Calculated properties

Al$_2$NiTi(100) surface (space group I4/mmm) (4.3 Å thick layer) was studied in DFT (PBE), where its density of states N(E) averaged over approximately E$_F$ ± 0.2 eV equals 1.127 states/eV per atom. Within r2SCAN meta-GGA, monoclinic caustic soda(010) surface (8.4 Å thick layer) is found to have a specific surface energy of 0.52 J/m². A (001) slab of yttrium orthoniobate (YNbO$_4$) (space group P2/c) (5.3 Å thick layer) was studied in HSE06@PBE, where its electron affinity (EA) equals 2.46 eV. Within DFT (PBE), Ge$_5$Si(100) surface (space group I$\bar{4}$m2) (6.1 Å thick hydrogen-passivated film) is found to have an E$_{vac}$ − E$_{VBM}$ of 4.66 eV. Within MACE-MPA-0 (machine-learned potential), sinoite (disilicon dinitride oxide) is found to have a bulk elastic modulus of 128 GPa. Within DFT (PBEsol), SnCa$_3$Te$_4$ (space group Pm$\bar{3}$m) is found to have a hole eff. mass (directional harmonic avg.) of 0.052 mₑ, a Voigt–Reuss–Hill shear modulus of 23.99 GPa, a Young's modulus (Voigt–Reuss–Hill average) of 60.32 GPa, a highest zone-center phonon frequency of the computed cell of 169.2 cm-1, a Poisson's ratio ν$_H$ in the Hill approximation of 0.257 and a polycrystalline longitudinal sound velocity of 3.853 km/s. IrPdSi2 (space group Pmn21) was studied in PET-OMat-S (machine-learned potential), where its volume equals 14.8 Å3/atom. Within RPBE, a sheet of 2H-PbI2 (space group P-3m1) (2 layers) is found to have an electron affinity (EA) of 3.61 eV. Within rev-vdW-DF2, Hf3TiS8 (space group P-3m1) is found to have a volume of 20.8 Å3/atom. Within PET-MAD-S 1.6 (machine-learned potential), cubic titanium disulphide is found to have a ΔH$_f$ of -1.52 eV per atom. When TiS2 (P-3m1) is measured, the formation enthalpy is -407 kJ/mol (powder, thermochemical tables of Kubaschewski et al.). Within LAK, a neutral vacancy on the silicon sublattice (next to 4 Hf and 4 Si) in C49 hafnium disilicide (30-atom host supercell, Hf-rich regime) (remark: doubtful: it includes the strain energy of another functional's geometry) is found to have an E$_f$ of 0.65 eV. Within r2SCAN meta-GGA, nitrogen substituting for oxygen (site 2 of 4) in monoclinic rubidium tantalate (8.33% N doping) is found to have a calculated largest energy gap near the Fermi level of 2.097 eV and a calculated ε(lowest unoccupied) − ε(highest occupied) of 1.246 eV. Pb$_2$RbCsCl$_3$IBr$_2$ (space group Pmm2) was studied in MACE-MPA-0 (machine-learned potential) (remark: doubtful: the cell and its end members may not have kept one structure), where its ΔE$_{mix}$ vs. Pmm2 Cs$_2$Pb$_2$Cl$_3$IBr$_2$ and Pmm2 Rb$_2$Pb$_2$Cl$_3$IBr$_2$ equals 0.083 meV/atom. Within DFT (PBE), a neutral vacancy on the silicon sublattice (next to 1 Mo, 5 Si, 3 V and 1 W) in MoWVSi$_6$ (space group Fmm2) (27-atom cell, μ$_i$ = μ$_i$(pure element)) is found to have an E$_f$ of 2.95 eV. IrLaSi$_3$(100) surface (space group I4mm) (4.3 Å thick layer) was studied in DFT (PBE), where its specific surface energy equals 1.30 J/m². Phosphorus substituting for selenium in MoTaSe$_2$Te$_2$ (space group P$\bar{6}$m2) (25% P doping) was studied in DFT-LDA (remark: doubtful: the cells may differ in a second way, such as a distortion that only some of them made, so their differences needn't come from the stated change), where its density of states N(E) averaged over approximately E$_F$ ± 0.4 eV equals 0.515 states/eV per atom. Within vdW-DF-cx, a sheet of boron nitride (BN) (space group P$\bar{6}$m2) (2 monolayers) (remark: doubtful) is found to have an electron affinity (EA) of 1.73 eV. Experimentally, BN (cubic, F-43m) has an electron affinity of -0.3 eV. MoV$_2$TiO$_{10}$ (space group P4mm) was studied in DFT (PBE) (remark: doubtful), where its static ε$_r$ equals 22.7. Within r2SCAN meta-GGA, mercury substituting for gallium (site 2 of 2) in AlGa$_2$N$_3$ (space group P3m1) (1/8 substitution) is found to have a total magnetic moment per cell of 1 μB and a maximum spin magnetic moment on a single atom of 0.232 μB. Within DFT (PBE), AlCu$_5$(100) surface (space group C2/m) (6.3 Å thick layer) is found to have a work function of 4.77 eV. A sheet of PtSSe (space group C2/m) (2 monolayers) was studied in rev-vdW-DF2, where its avg. NN distance r$_{NN}$ equals 2.441 angstrom, its thickness between the outermost atoms equals 7.787 angstrom and its average interlayer spacing equals 5.139 angstrom. Bromine substituting for sulfur in Hf$_2$SSe$_2$Te (space group P3m1) (biaxially strained by +1.2% in the ordered crystal's own (0001) plane, 1 out of 4) was studied in PBE+D3(BJ), where its unit cell dimension a equals 3.755 angstrom, its cell length c equals 12.38 angstrom, its average of the 3 shortest interatomic distances from the doping site equals 2.808 angstrom and its per-atom volume change ΔV/V$_0$ equals 0.956 %. AuSbTe$_2$ (space group R3m) was studied in PET-MAD-S 1.6 (machine-learned potential) (remark: without LO-TO splitting), where its maximum zone-center phonon frequency (no LO-TO splitting) equals 145 cm-1. NiCoFe(11$\bar{2}$0) surface (space group P3m1) (4.9 Å thick layer) was studied in DFT (PBEsol), where its density of states N(E) averaged over approximately E$_F$ ± 0.2 eV equals 1.248 states/eV per atom, its DOS spin polarization near E$_F$ equals -69.75 % and its maximum spin magnetic moment on a single atom equals 2.890 μB. Within DFT (PBEsol), a neutral vacancy on the tantalum sublattice in Al$_6$TaTi (space group P4/mmm) (supercell size: 32 atoms) is found to have a density of states N(E) averaged over approximately E$_F$ ± 0.4 eV of 0.322 states/eV per atom. Neutral gallium on the selenium site (site 1 of 3) in GaIn$_3$Se$_3$S (space group P3m1) (supercell size: 32 atoms) was studied in PBE+D3(BJ), where its mean outward NN displacement Δr around the defect equals -0.154 angstrom and its displacement d$_{max}$ of the most displaced host atom equals 0.154 angstrom. rutile tin(IV) oxide(001) surface (8.0 Å thick layer) was studied in DFT (PBEsol), where its electron affinity (EA) equals 5.90 eV. Experimentally, SnO2 (P42/mnm) has an electron affinity of 5 eV. Within SevenNet-0 (machine-learned potential), neutral antisite Ga on the In sublattice (Ga_In) (site 4 of 4) in In₄GaAlN₆ (space group P3m1, trigonal) (36-atom supercell, elemental reference states) is found to have an E$_f$ of -1.13 eV. The (100) surface of Cd2ZnS3 (space group C2) (6.0 Å film) was studied in r2SCAN meta-GGA, where its specific surface energy equals 0.51 J/m². Within PW91, a neutral Ga-on-In antisite in InGaO3 (space group R32) (40-atom cell, from the pure elements) (remark: doubtful: it includes the strain energy of another functional's geometry) is found to have an E$_f$ of -1.08 eV. Within rVV10, a sheet of 3R-molybdenum(IV) telluride (2 monolayers) is found to have a calculated bandgap of 0.90 eV. When MoTe2 (P63/mmc) is measured, the optical gap is 1.1 eV (monolayer, direct). Magnesium substituting for aluminum in wurtzite aluminum monophosphide (1/18 substitution) was studied in DFT-LDA (remark: doubtful: it includes the strain energy of another functional's geometry), where its substitution energy equals 1.22 eV.